TiTaInC (P63mc), on the lattice of TiVInC; PBEsol; resistivity ρ at 300 K: 16.9 uOhm cm
Mg4LaCd (P4/mmm); HISS; atomic volume: 25.1 A^3/atom
tetragonal Mg2Zn2SeTe3 (P-4m2), same cell size and shape as Cd2Zn2SeTe3; HSE06; lowest zone-center optical phonon frequency (negative if imaginary): 45.83 cm^-1
triclinic Cd2Hg4Se3S3 (P1); Stillinger-Weber (force field) (remark: without LO-TO splitting); maximum zone-center phonon frequency (no LO-TO splitting): 356 cm^-1
rhombohedral RbN3 (rubidium nitride) (R-3m), same cell size and shape as KN3; PBEsol; computed energy gap: 4.32 eV
trigonal SrSi2 (strontium silicide) (P-3m1); PBEsol; enthalpy of formation: -0.42 eV atom⁻¹ [measured: SrSi2 (I41/amd): formation enthalpy -120.9 kJ/mol (298 K, Knudsen effusion mass spectrometry and weight loss)]
orthorhombic Al4AsBi3 (Pmm2), same cell size and shape as Al4AsSb3; HSE06; computed lowest direct bandgap: 0.766 eV
tetragonal Ta2MnFeRu4 intermetallic (I4/mmm); LDA; average DOS within approximately ±0.4 eV of the Fermi level: 1.003 states/eV per atom; near-EF spin polarization: -16.83 %; max. atomic spin moment ms: 2.995 μB
trigonal Ca2MgSe3 (calcium magnesium selenide) (P-3m1), same cell size and shape as Ca2MgS3; r²SCAN (remark: without LO-TO splitting); maximum zone-center phonon frequency (no LO-TO splitting): 329 cm^-1
Ti2PtNiGe2 (P-4m2); HSE06; computed energy gap: 0.59 eV
cubic SrF2, +3% [001]/[110] shear strain; HSE06; computed lowest direct bandgap: 9.088 eV
rhombohedral Mg2TiNbO6 (magnesium titanium niobium oxide) (R3); PBEsol; average DOS within approximately ±0.2 eV of the Fermi level: 0.427 states/eV per atom; near-EF spin polarization: 83.35 %; max. atomic spin moment ms: 0.395 μB
SrCaS2 (R-3m); vdW-DF-cx; lowest zone-center optical phonon frequency (negative if imaginary): 133.0 cm^-1
trigonal Ba3P2O2Te6 (P-3m1); r2SCAN+rVV10; enthalpy of formation: -1.36 eV atom⁻¹
CoAu5 (Cmmm); PBEsol+DMFT (remark: not the ground state); maximum long-time d-shell magnetic moment in the paramagnetic phase: 1.875 μB; largest equal-time local magnetic moment of any d shell: 1.955 μB
tetragonal LaVO4; PET-OMAD-S+D3(BJ) (machine-learned potential); directionally averaged lattice thermal conductivity κL at 300 K: 3.773 W/(m K); basal-plane (⊥ c) lattice thermal conductivity at T = 300 K: 2.968 W/(m K); c-axis component of the lattice thermal conductivity tensor at 300 K: 5.381 W/(m K); average lattice thermal conductivity of the isotopically pure crystal at 300 K: 3.776 W/(m K)
rhombohedral Ca2Ni3As (calcium nickel arsenide) (R-3m); r²SCAN (remark: without LO-TO splitting); maximum zone-center phonon frequency (no LO-TO splitting): 237 cm^-1
tetragonal ScNbMoGa intermetallic (P4mm), biaxial ε∥ = -0.5%, (110) plane; r2SCAN-L; atomic volume: 17.5 A^3/atom
tetragonal LaTaO4 (lanthanum tantalum oxide) (I4_1/a), biaxial ε∥ = +1.2%, (001) plane; PET-OMat-S (machine-learned potential) (remark: without LO-TO splitting); maximum zone-center phonon frequency (no LO-TO splitting): 792 cm^-1 [measured: unstrained LaTaO4 (P21/c): highest zone-centre phonon 832 cm⁻¹ (polycrystal, 97.5% dense, infrared reflectivity fit)]
trigonal Nb2PtAl3 intermetallic (P3m1); PBEsol; lowest zone-center optical phonon frequency (negative if imaginary): -54.75 cm^-1
orthorhombic Na2LiTlI4 (sodium lithium thallium iodide) (Cmmm); r²SCAN; maximum distance from Tl to its first-shell neighbors: 3.457 angstrom
trigonal SrTiP2O8 (P-3); HISS+SOC; computed energy gap: 5.25 eV [measured: SrTiP2O8 (phase not stated): optical gap 3.6 eV (UV absorption edge, UV-Vis absorption)]
kesterite Cu2ZnGeS4 (I-4), +1.5% biaxial strain in the (110) plane; rev-vdW-DF2; atomic volume: 19.4 A^3/atom
tetragonal TaNb2W3 intermetallic (P4/mmm); PET-OMat-S (machine-learned potential); atomic volume: 17.1 A^3/atom